zinc blende tin carbide; MS2; electron effective mass: 0.07 electron masses
alpha-CsCl (space group Pm-3m), +1% biaxial strain in the (001) plane; revPBE; calculated smallest direct gap: 5.035 eV; vs expt.: unstrained CsCl (Pm-3m): band gap = 8.2 eV
PbSiO<sub>4</sub> (space group I4<sub>1</sub>md, no. 109); DFT (PBEsol) (remark: doubtful: it includes the strain energy of another functional's geometry); formation energy: -1.62 eV per atom
Ti<sub>4</sub>Si<sub>3</sub>Ge (space group P2/m, no. 10), +2% biaxial strain in the (100) plane; rSCAN; calculated band gap: 0.00 eV
PdTaNbS<sub>6</sub>, 2D sheet, +2% biaxial strain in its plane; AM05; work function: 5.53 eV
Cd<sub>4</sub>CCl<sub>4</sub> (space group I4/mmm, no. 139); PET-OMAD-S (machine-learned potential); elastic constant C44: 29.31 GPa; Poisson's ratio (Hill average): 0.406
InGaSSe, sheet, +0.5% biaxial strain in its plane; MS2; calculated smallest direct gap: 1.713 eV
In<sub>4</sub>PAs<sub>3</sub> (space group Pmm2, no. 25); AM05; volume: 28.0 Å³ per atom
LiScS<sub>2</sub> (space group R-3m, no. 166); DFT (PBEsol); calculated band gap: 1.33 eV
Ge<sub>2</sub>N<sub>2</sub>O (space group Cmc2<sub>1</sub>, no. 36), -0.5% uniaxial strain along [001]; vdW-DF-C09; electron effective mass: 0.32 electron masses
trigonal Cu2AsBr (space group No. 156); PBEsol+D3; density of states within about 0.4 eV of the Fermi level: 0.409 states/eV per atom
α-nickel(II) sulfide (space group P6<sub>3</sub>/mmc, no. 194); DFT (LDA); lowest optical phonon at the zone centre (negative if imaginary): 101.8 cm⁻¹
α-silicon nitride; PBE+D3(BJ); calculated band gap: 4.72 eV; vs expt.: optical gap = 5.6 eV (powder, diffuse reflectance edge)
CsCl-type MnRh, +2% biaxial strain in the (001) plane, other dimensions held; DFT (PBE); density of states within about 0.2 eV of the Fermi level: 0.806 states/eV per atom; spin polarisation near the Fermi level: 79.85 %; largest spin moment on one atom: 3.466 μB; energy relative to the unstrained cell: 14.87 meV/atom; mean in-plane stress, positive in tension: 7.551 GPa; vs expt.: unstrained MnRh (tetragonal CuAu (L1_0) type, P4/mmm): ordered moment = 2.3 μB (for Mn, 77 K, neutron diffraction)
Pd<sub>5</sub>Ge<sub>2</sub>Si<sub>3</sub> (space group C2/m, no. 12); DFT (PBEsol); formation energy: -0.42 eV per atom
RbP<sub>2</sub>BiSe<sub>6</sub> (space group P2<sub>1</sub>, no. 4); PET-OMat-S (machine-learned potential); lowest optical phonon at the zone centre (negative if imaginary): 22.73 cm⁻¹
ZrTi2PdSi4 (space group Pm), +1% biaxial strain in the (010) plane; DFT (PBEsol); lattice constant a: 5.111 Å; lattice constant b: 3.677 Å; lattice constant c: 6.559 Å; density: 5.469 g/cm³; mean distance to the nearest neighbour: 2.495 Å; shortest distance from Pd to its first shell of neighbours: 2.455 Å
hcp ruthenium (space group P6<sub>3</sub>/mmc, no. 194), +1% biaxial strain in the (0001) plane; DFT (PBEsol); strain normal to the (0001) plane: -0.571 %
In<sub>4</sub>Al<sub>2</sub>P<sub>5</sub>As (space group Pm, no. 6), on the lattice of In4Ga2P5As; DFT (PBE); mean distance to the nearest neighbour: 2.479 Å; mean distance from the Al site to its 4 nearest neighbours: 2.427 Å
Pd<sub>2</sub>GeSi (space group Pmn2<sub>1</sub>, no. 31); DFT (r2SCAN) (remark: doubtful: it includes the strain energy of another functional's geometry); formation energy: -0.46 eV per atom
Ba2NF (space group P-3m1), +4.5% biaxial strain in the (0001) plane; DFT (PBEsol); volume: 23.4 Å³ per atom
LaIrSi-type BaPtAs; DFT (PBEsol); lattice constant a: 6.718 Å; density: 8.925 g/cm³; mean distance to the nearest neighbour: 2.721 Å; vs expt.: a = 6.716 Å (SrSi2-type derivative)
CoInSn2 (space group P-6m2); DFT (LDA); volume: 21.1 Å³ per atom
TiMo (space group R-3m, no. 166); DFT (r2SCAN); density of states within about 0.2 eV of the Fermi level: 1.068 states/eV per atom